Formula, Space group, Case, measured, Functional, Remark, Result
CoNi₂Ge₆, "I4/mmm, #139", -, -, DFT (PBE), doubtful: it includes the strain energy of another functional's geometry, ΔE_f -0.07 eV/atom
Pb₂SnHfS₆, "Amm2, #38", constrained to the Pb₂SnTiS₆ lattice, -, DFT (PBE), -, calculated energy band gap 1.61 eV
PdS2, P-3m1, at 3 GPa, -, DFT-LDA, doubtful, mean Fermi velocity ⟨v_F⟩ 4.815 10⁵ m/s
gamma-InSe, -, uniaxial strain ε = -1.6% along [11-20], "unstrained InSe (3-layer polytype, R3m): hole mass 0.73 m_e (in the basal plane, photoluminescence of acceptor levels)", DFT-LDA, doubtful: the gap is so narrow that the bands may be inverted, harmonic average of the effective mass of holes over crystal directions 0.068 m_0
monoclinic HfO₂, -, "-4.5% (010) biaxial strain, out-of-plane dimension fixed", -, PET-MAD-S 1.6 (machine-learned potential), -, E(ε) − E(0) 57.98 meV per atom; direction-averaged in-plane stress σ_ip (positive for tension) -18.99 GPa
Mo5B6, Cmmm, +1.5% biaxial strain in the (001) plane, -, DFT (r2SCAN), -, density of states within about 0.4 eV of the Fermi energy 0.374 states/eV per atom
Cd₂Bi₂S₄IBr, "Cm, #8", -, -, DFT (PBEsol), -, V/N 25.2 Å³/atom
TiMo₂SnS₈, "C2/m, #12", (001) plane strained biaxially by -0.8%, -, PET-OMat-S (machine-learned potential), -, E(ε) − E(0) 0.865 meV per atom; direction-averaged in-plane stress σ_ip (positive for tension) -0.861 GPa
ceria (CeO2), Fm-3m, "+2% biaxial strain in the (111) plane, other dimensions held", -, DFT (PBEsol), -, E(ε) − E(0) 12.03 meV per atom; direction-averaged in-plane stress σ_ip (positive for tension) 7.547 GPa
Ti2InC, P63/mmc, -1.5% biaxial strain in the (11-20) plane, "unstrained Ti2InC (MAX phase, P63/mmc): a = 3.13, c = 14.06 Å; unstrained Ti2InC (P63/mmc): density 6.2 g/cm³ (theoretical density from lattice parameters)", DFT (PBEsol), -, lattice parameter along the a axis 3.079 Å; lattice parameter c 13.82 Å; ρ 6.444 g/cm³; nearest-neighbor distance averaged over all atoms 2.302 Å; shortest C nearest-neighbour distance 2.085 Å; d_max from C to its first coordination shell 2.106 Å
GeSiO₄, "Cmmm, #65", -, -, vdW-DF-C09, -, V/N 8.8 Å³/atom
Si₂N₂O, "Cmc2₁, #36", "uniaxial ε_[100] = +2%, ε_⊥ = 0", -, PET-MAD-S 1.6+D3(BJ) (machine-learned potential), -, lowest ω_opt(Γ) (< 0 if imaginary) 184.2 1/cm
SbBN₂, "P3m1, #156", -, -, rev-vdW-DF2, doubtful, lattice parameter c 15.21 Å
LuAuGe, "P6₃mc, #186", uniaxial strain ε = +1.5% along [11-20], -, DFT (PBE), -, mean transverse strain ε_trans -0.529 %
Ga₂Se₂Te, -, sheet, -, DFT-LDA, doubtful, vacuum work function 5.33 eV
SbVSe₄, "P-6m2, #187", -, -, rSCAN, -, density of states within about 0.2 eV of the Fermi energy 0.312 states/eV per atom; spin polarization near the Fermi level 22.15 %; highest spin magnetic moment among all atomic sites 1.176 Bohr magnetons
HfSnO₄, "P2₁/m, #11", (010) plane strained biaxially by +1%, -, vdW-DF-cx, -, calculated energy band gap 2.57 eV
La2CdMoO6, R-3, -1% biaxial strain in the (0001) plane, -, DFT (PBEsol), -, V/N 13.5 Å³/atom
Ir₂Co₃Si₁₀, "R-3m, #166", -, -, PET-OMat-S (machine-learned potential), -, lowest ω_opt(Γ) (< 0 if imaginary) 52.01 1/cm
HgZn₃S₂Se₂, "P3m1, #156", -, -, PBE+D4, -, calculated E_g^dir 0.725 eV
KInOSe, "Pmm2, #25", "uniaxial ε_[100] = +2.4%, ε_⊥ = 0", -, DFT (PBEsol), -, density of states within about 0.2 eV of the Fermi energy 0.133 states/eV per atom; E(ε) − E(0) 3.672 meV per atom; σ_uniaxial (tensile > 0) 2.060 GPa
Ce2CdSnO6, R3, -, -, DFT (r2SCAN), -, calculated energy band gap 0.72 eV
HfSnN2Cl2, -, sheet, -, hybrid DFT (HSE06), -, calculated E_g^dir 3.541 eV
VHfSSe₃, "P3m1, #156", -, -, DFT-LDA, -, magnetic moment per atom 0.15 μB/atom